When the (001) surface of AgTcO4 [I4_1/a, no. 88] (thickness t = 8.3 Å) is calculated with DFT (LDA), the ionization potential is 7.1 eV. We ran DFT-PBE on the (110) surface of zinc-blende GaN (thickness t = 7.9 Å) and found that its ionization potential is 5.6 eV. As measured, GaN (P63mc) has an ionisation energy of 7.5 eV (p-type; sum of electron affinity and band gap). When the (100) surface of Ga2Al3Sb5 [Imm2] (6.5 Å film) is calculated with DFT (r2SCAN), the ionization potential is 5.0 eV. When the (10-10) surface of BaZnO2 [P3_121, no. 152] (thickness t = 17.0 Å) is calculated with DFT-PBEsol, the ionization potential is 4.2 eV. When a sheet of SnSb2Se2Te2 [R3m] (1 layer) is calculated with DFT (LDA) (remark: doubtful), the ionization potential is 5.4 eV. We ran rev-vdW-DF2 on a nanosheet of 3R-WS2 (2-layer slab) (remark: doubtful) and found that its ionization potential is 5.4 eV. Experimentally, WS2 (R3m) has an ionisation energy of 5.74 eV (film, 1 layer). We ran vdW-DF2 on the (010) surface of M'-YTaO4 [P2/c] (16.3 Å film) and found that its ionization potential is 7.8 eV. We ran DFT-PBEsol on the (100) surface of t-HfO2 (thickness t = 5.4 Å) and found that its ionization potential is 4.7 eV.